Crystal & Space group & Case & Theory & Result & experiment \\
\hline
PtAu5 & C2/m, No. 12 & (100)-oriented surface, 21.2 Å thick layer & LDA (VWN) & DOS near EF (about ±0.2 eV) 0.382 states/eV per atom & - \\
Tl3AsSe2S & Cm, No. 8 & (010)-oriented surface, 14.4 Å thick layer & WC & theoretical Eg^dir 1.007 eV & - \\
gamma-Mg2SiO4 & - & - & DFT (PBEsol) & V/N 9.5 Å³/atom & volume 9.36 Å³/atom (diffraction) \\
BaGa2As2 & P2_1/c, No. 14 & (010)-oriented surface, 20.2 Å thick layer & HSE06@PBE & ionization potential (IP) 4.51 eV & - \\